Calculated properties

In2AlPAs2 [I-4m2], (100) surface, 6.2 Å film
functional: TPSS
ionization potential: 5.10 eV

TiHf2S4Se2 [C2/m], nanosheet, number of layers: 1
functional: DFT (LDA)
ionization potential: 5.84 eV

Mo4TaS10 [Cm]
functional: r2SCAN+D3(BJ)
mean spacing of the layers: 6.041 Å

CdMgSeTe (010) surface [Cc], 17.6 Å thick
functional: hybrid DFT (HSE06)
mean distance to the nearest neighbour: 2.638 Å
distance between the film's outermost nuclei: 16.08 Å
shortest distance between two atoms: 2.513 Å

InTi4SiC2 [P-6m2], B at the C position, 1 out of 8
functional: r2SCAN+SOC
remark: doubtful: it includes the strain energy of another functional's geometry
substitution energy: 1.28 eV

CuZr4Se4S4 [F-43m]
functional: SevenNet-l3i5 (machine-learned potential)
remark: without LO-TO splitting
highest zone-center phonon: 338 cm-1

Ta6W5Co [Immm]
functional: PET-OMat-S (machine-learned potential)
formation energy: -0.09 eV/atom

ZnFrAs (11-20) surface [P-6m2], 6.4 Å thick
functional: DFT (r2SCAN)
surface energy: 0.32 J/m2

AlIn2N2As (100) surface [Imm2], 5.5 Å thick
functional: r2SCAN+SOC
electron affinity: 4.50 eV

AlFe5Ti4 [P4/mmm]
functional: SevenNet-l3i5 (machine-learned potential)
formation energy: -0.50 eV/atom

InPdHf [P31m], Pb at the In position, 1 out of 9
functional: rev-vdW-DF2
density of states within about 0.4 eV of the Fermi level: 0.488 states/eV per atom

RhCs2F4Cl2 (100) surface [I4/mmm], 10.4 Å thick
functional: hybrid DFT (HSE06)
electron affinity: 5.49 eV

Al2GaN3 (100) surface [I-4m2], 9.4 Å thick
functional: DFT (LDA)
calculated smallest direct gap: 2.543 eV
experiment: Al2GaN3 (alloy, P63mc): band gap = 4.87 eV (film, optical transmittance and reflectance)

WAs [I41md], (110) surface, 4.7 Å film
functional: r2SCAN+rVV10
density of states within about 0.2 eV of the Fermi level: 0.405 states/eV per atom

Ga4Co5Mg (110) surface [P4/mmm], 4.1 Å thick
functional: DFT (r2SCAN)
remark: doubtful
surface energy: 1.19 J/m2

FeCo5Ge3 [P63/mcm], neutral Ge-on-Fe antisite, 36-atom cell, from the pure elements
functional: MACE-MPA-0 (machine-learned potential)
remark: doubtful: the cells may differ in a second way, such as a distortion that only some of them made, so their differences needn't come from the stated change
formation energy: 0.27 eV

Sc2IrAl [P4/mmm]
functional: DFT (r2SCAN)
lattice constant a: 3.321 Å
lattice constant c: 6.503 Å
density: 7.156 g/cm³
mean distance to the nearest neighbour: 2.829 Å
shortest distance between two atoms: 2.800 Å

Mo2WS4Te2 [Cm], nanosheet, 2 layers thick
functional: HSE06+D3
ionization potential: 5.41 eV

SnCdPb6S8 [P2/m], neutral missing S atom (next to 2 Cd and 4 Pb), supercell size: 32 atoms, reference: pure elements
functional: SCAN+rVV10
remark: doubtful: it includes the strain energy of another functional's geometry
formation energy: 2.49 eV

PbO2 [Pnnm], (100) surface, 12.5 Å film
functional: DFT (r2SCAN)
ionization potential: 7.88 eV

Nb5Si4 [P63/mcm], As at the Si position (8-fold site), 1 out of 16
functional: DFT (r2SCAN)
substitution energy: 0.55 eV

tetragonal Fe2B
functional: DFT (r2SCAN)
density of states within about 0.4 eV of the Fermi level: 0.467 states/eV per atom
spin polarisation near the Fermi level: -46.13 %
largest spin moment on one atom: 2.445 μB
experiment: ordered moment = 1.9 μB (tetragonal CuAl2-type, for Fe)

VS2N3Cl2 [P-1], P at the N position (next to 1 S and 1 V), 16.7% P doping
functional: r2SCAN+D3(BJ)-ATM
net spin moment of the cell: 2 μB

PbSnRu [Ima2]
functional: hybrid DFT (HSE06)
density of states within about 0.4 eV of the Fermi level: 0.507 states/eV per atom
shear modulus (Hill average): 58.39 GPa
Young's modulus (Hill average): 150.7 GPa
highest zone-centre vibration of the computed cell: 210.8 cm⁻¹
energy of mixing from RuSn2 and RuPb2 in the I4/mcm structure: 18.53 meV/atom
Poisson's ratio (Hill average): 0.290